Calculated properties

Crystal	Method	Spin moment of Co [μB]	Spin moment of Mn [μB]	measured
full-Heusler MnCo2Ge	PBE0	1.69	3.88	ordered moment 0.93 μB (for Co, XMCD), ordered moment 3.25 μB (for Mn, XMCD)